Simulation summary

CoNiSi2 (space group Pmc21), (010) surface, 5.8 Å film | PBE | average nearest-neighbour interatomic distance 2.229 Å | vertical distance between the film's topmost and bottommost nuclei 4.836 Å | minimum interatomic distance 2.198 Å
L12 LaTl3, (111) surface, d_slab = 11.1 Å | PBEsol | surface energy σ 0.71 J m-2
trigonal ordered Ga0.5Al0.5As (space group P3m1), neutral Al interstitial, 36-atom simulation cell, -0.8% equibiaxial strain parallel to (0001) | PBEsol | theoretical maximum gap around the Fermi energy 0.821 eV | theoretical HOMO-LUMO gap 0.000 eV
epsilon-Ag3Sn (space group Pmmn), (001) surface, 10.5 Å film | PBEsol+SOC | DOS near EF (about ±0.2 eV) 0.306 states/eV per atom
cubic ordered BeTe0.25Se0.75 (space group P-43m), neutral Se monovacancy, 32-atom host supercell, chemical potentials taken from the elemental phases | PBEsol | formation energy E_f 4.81 eV
trigonal Ta3Pb3SeS5 (space group P31m) | PET-OMat-S (machine-learned potential) | compression modulus 62 GPa
Pd2Au3 (space group C2/m), (100) surface, 12.1 Å film | rev-vdW-DF2 (remark: doubtful) | DOS near EF (about ±0.2 eV) 0.491 states/eV per atom
trigonal ordered InSe0.5S0.5 (space group P-3m1) | PBE+D3(BJ)-ATM | lowest optical phonon frequency at Γ (imaginary shown as negative) 18.59 1/cm
LiNbO3, (0001) film, about 9 Å thick, with K for the outermost Li | PBE | CBM depth below vacuum 0.50 eV
ordered HfTe0.25S1.75, ultrathin sheet | PBEsol | theoretical bandgap 0.56 eV
A-type Lu2O3 (space group P-3m1), (0001) surface, 17.3 Å film | PBE+D3(BJ) (remark: doubtful: it includes the strain energy of another functional's geometry) | surface energy σ 1.03 J m-2
CsCl-type LiHg, (110) surface, d_slab = 9.2 Å | PBEsol | work function Φ 3.61 eV
trigonal ordered Mg0.25Cd0.5Zn0.25S (space group P3m1), B-for-Zn substitution, 1 in every 4 substituted | PBEsol | theoretical maximum gap around the Fermi energy 1.508 eV | theoretical HOMO-LUMO gap 0.000 eV
Rh2GeSi (space group Pmn21), (100) surface, 8.0 Å film | PBE | average nearest-neighbour interatomic distance 2.403 Å | vertical distance between the film's topmost and bottommost nuclei 6.469 Å | minimum interatomic distance 2.344 Å
Ca2Be4As3P (space group P1), Se substituting for As (site 2 of 3), 1 in 15 | PBE+D3 (remark: doubtful: it includes the strain energy of another functional's geometry) | substitutional energy -0.11 eV
zincblende zinc sulfide (space group F-43m), (110) surface, d_slab = 11.4 Å | PET-MAD-S 1.6 (machine-learned potential) | surface energy σ 0.55 J m-2
tetragonal LaPd2Ge2 (space group I4/mmm), (100) surface, d_slab = 8.7 Å | PBEsol | DOS near EF (about ±0.2 eV) 0.628 states/eV per atom
hexagonal ordered Hf0.5Zr0.5N (space group P-6m2) | r2SCAN | length of lattice vector a 3.160 Å | c-axis length 5.454 Å | density 10.48 g/cc | average nearest-neighbour interatomic distance 2.269 Å | minimum interatomic distance 2.261 Å
rhombohedral zirconium monochloride (ZrCl) (space group R-3m), ultrathin sheet, 3-layer slab | LDA | work function Φ 4.10 eV
rhombohedral InAlNSb (space group R3m), (11-20) surface, d_slab = 3.9 Å | PBE+D3(BJ) (remark: doubtful: it includes the strain energy of another functional's geometry) | surface energy σ 0.45 J m-2
cubic boron nitride, (110) surface, d_slab = 8.9 Å | PBEsol | average nearest-neighbour interatomic distance 1.520 Å | vertical distance between the film's topmost and bottommost nuclei 7.648 Å | minimum interatomic distance 1.454 Å
fluorite cadmium fluoride (space group Fm-3m), (111) surface, d_slab = 12.7 Å | PBE | ionization energy 8.27 eV; vs experiment: CdF2 (Fm-3m): ionisation energy 11.7 eV (photoemission threshold, Ar-sputtered and annealed surface, UPS)
BaPbSn2O6 (space group Amm2), neutral Pb-on-Sn antisite, 30-atom cell, from the pure elements | PBEsol | formation energy E_f 2.85 eV
W2GeSi3 (space group P2/m), Sb substituting for Ge, 1 in 4 | PET-MAD-S 1.6 (machine-learned potential) | substitutional energy 1.85 eV
trigonal Sn3S5Se (space group P3m1) | LDA | G_Hill 25.10 GPa | polycrystalline Young's modulus (Hill) 62.66 GPa | second-order elastic constant C11 135.9 GPa | second-order elastic constant C12 36.79 GPa
monoclinic Ta2WMo2 (space group C2/m) | PET-OMAD-S (machine-learned potential) | volume per atom 16.2 Å3/atom
hexagonal molybdenum phosphide (MoP) (space group P-6m2), (11-20) surface, d_slab = 8.0 Å | PBEsol | work function Φ 4.57 eV
orthorhombic tantalum pentoxide (Ta2O5) (space group Pmmn) | PBEsol | volume per atom 13.8 Å3/atom; vs experiment: Ta2O5 (Pmmm): volume 12.73 Å³/atom (diffraction)
tetragonal AgNiIn (space group I4mm), (100) surface, d_slab = 7.9 Å | r2SCAN | DOS near EF (about ±0.2 eV) 0.555 states/eV per atom
C15 Laves phase BaPd2, neutral Pd monovacancy, 24-atom simulation cell | PBEsol | DOS near EF (about ±0.4 eV) 0.289 states/eV per atom
Ca2Mg3In (space group R-3m), Au substituting for Mg, 1 in 12 | PBEsol | DOS near EF (about ±0.4 eV) 0.598 states/eV per atom
nickel selenide (NiSe), (11-20) slab, ca. 10 Å thick | PBEsol | work function Φ 5.00 eV